## InGeTe3 (P-31m)
HSE06 results
calculated bandgap: 0.8 eV

## Y5InSe4 (I4/m)
r²SCAN+rVV10 results
calculated bandgap: 0.0 eV

## ZrBa4As4 (#218)
HSE06 results
calculated bandgap: 1.7 eV

## cubic perovskite FeSrO3
r²SCAN results
calculated bandgap: 0.0 eV
measured: FeSrO3 (Pm-3m): band gap = 0.0 eV (film, ellipsometry)